When CdAs2 (I4122) is measured, the band gap is 1.0 eV (298 K). DFT (r2SCAN) predicts that cadmium diarsenide (CdAs2) [C2221] has a calculated band gap of 1.27 eV. hybrid DFT (HSE06) predicts that Be4SiC3 [P-4m2] has a calculated band gap of 1.24 eV. DFT-PBEsol gives V2CH2 [P-3m1] a calculated band gap of 0.00 eV. DFT (r2SCAN) gives V3Fe5CuGe [R3m] a calculated band gap of 0.00 eV. hybrid DFT (HSE06) predicts that BaBi [P-62m] (remark: without spin-orbit coupling) has a calculated band gap of 0.24 eV. hybrid DFT (HSE06) gives InHf2O4N [Cmcm] a calculated band gap of 4.33 eV. DFT (r2SCAN) gives Ba2CaMg2As2F4 [I4/mmm] a calculated band gap of 1.94 eV. hybrid DFT (HSE06) predicts that AlCrP2O2N4 [P21/m] has a calculated band gap of 3.94 eV. DFT (r2SCAN) predicts that HgSnF6 [R-3] has a calculated band gap of 3.17 eV. In the lab, YTaO4 (P2/c) shows a band gap of 5.1 eV (powder, absorption edge and luminescence excitation). hybrid DFT (HSE06) gives M'-YTaO4 [P2/c] a calculated band gap of 5.70 eV. Experiment gives GeS (orthorhombic, Pnma) a band gap of 1.65 eV (direct). hybrid DFT (HSE06) gives germanium monosulfide (GeS) [Cmcm] a calculated band gap of 0.71 eV. hybrid DFT (HSE06) predicts that TlCuCd2Sb2Se4S2 [I-4] has a calculated band gap of 1.88 eV. DFT (r2SCAN) predicts that K6MgBr8 [Fm-3m] has a calculated band gap of 4.90 eV. hybrid DFT (HSE06) predicts that MgPdO3 [R3c] has a calculated band gap of 2.17 eV. In experiments on BAs (F-43m), the band gap is 1.82 eV (zincblende). DD-RSH-CAM with spin-orbit coupling gives cubic boron arsenide a calculated band gap of 1.72 eV. HSE06+D3 predicts that AgAlSi2P4 [I-42m] has a calculated band gap of 1.35 eV. hybrid DFT (HSE06) predicts that Na5Ca4(AsO4)4F [I-4] has a calculated band gap of 5.72 eV. Experiment gives Al0.8In0.2N (alloy, P63mc) a band gap of 4.44 eV (film, in the basal plane, 300 K, spectroscopic ellipsometry). hybrid DFT (HSE06) predicts that InAl4N5 [Cmc21] has a calculated band gap of 3.37 eV. hybrid DFT (HSE06) predicts that Pb2CdS3 [P-3m1] has a calculated band gap of 1.32 eV. r2SCAN+U gives Ag4Ni3O8 [C2/m] a calculated band gap of 0.00 eV. hybrid DFT (HSE06) predicts that Tl2PdAs4Se6S2 [P-1] has a calculated band gap of 1.45 eV. DD-r2SCANH with spin-orbit coupling predicts that Cs2SnBr2F2 [Pnma] has a calculated band gap of 5.80 eV. When AgI (F-43m) is measured, the band gap is 2.8 eV (zincblende). hybrid DFT (HSE06) gives zinc blende silver iodide a calculated band gap of 2.50 eV. r2SCAN+rVV10 gives Mg5OS4 [R-3m] a calculated band gap of 2.68 eV.